First-principles data

Compound  Space group  Case  Theory  Remark  Result  measured
NbS3SeW  P3m1  -  optB88-vdW  -  lowest optical phonon at the zone centre (negative if imaginary) 23.74 cm⁻¹  -
Fe4Ni  Fmmm  -  DFT-LDA  -  volume 10.4 Å³/atom  -
HfO9Pb3Ti2  Cmmm  -  DFT (PBEsol)  -  formation energy -2.47 eV/atom  -
SbSe4V  -  two-dimensional structure, in-plane uniaxial ε = +1.6%, ⊥ shortest lattice translation, other dimensions kept constant  HSEsol  doubtful: this k-mesh is coarse for a metal  work function 5.91 eV  -
lithium bismuthate  R-3  -  DFT (PBE)  without LO-TO splitting  highest zone-center phonon 518 cm-1  -
cubic perovskite rubidium manganese trifluoride  -  -  DFT (PBEsol)  -  volume 14.9 Å³/atom  -
PdPt4  R-3m  +0.8% biaxial strain parallel to (0001)  DFT (PBE)  -  lattice constant a 2.819 Å; lattice constant c 34.07 Å; density 18.84 g/cm³; mean distance to the nearest neighbour 2.788 Å; shortest distance from Pd to its first shell of neighbours 2.782 Å; longest distance from Pd to its first shell of neighbours 2.819 Å  -
HgMgTe3Zn  P3m1  -4.5% biaxial strain parallel to (0001)  PBE0@PBE  -  calculated smallest direct gap 1.681 eV  -
HfNb2O9Pb3  Cmmm  -2.4% biaxial strain parallel to (001)  DFT (r2SCAN)  doubtful  energy relative to the unstrained cell 20.91 meV/atom  -
wurtzite manganese mononitride  -  -  DFT (PBEsol)  -  lattice constant a 2.913 Å; lattice constant c 5.171 Å; density 6.023 g/cm³; mean distance to the nearest neighbour 1.832 Å; shortest distance from Mn to its first shell of neighbours 1.832 Å; longest distance from Mn to its first shell of neighbours 1.843 Å  -
CGe4  Imma  -  DFT-LDA  -  calculated band gap 0.00 eV  -
Ga3ScO6  R3  on the lattice of Ga3AlO6  DFT (PBE)  -  calculated smallest direct gap 3.967 eV  -
BInNSb  P3m1  -  AM05  -  calculated band gap 0.00 eV  -
fcc copper  -  -  DFT (r2SCAN)  -  volume 11.5 Å³/atom  volume 11.81 Å³/atom (diffraction)
As2In5P3  R3m  -  PET-OMat-S (machine-learned potential)  without LO-TO splitting  highest zone-center phonon 308 cm-1  -
LaYNb2O8  C2  -  r2SCAN+rVV10  -  volume 13.0 Å³/atom  -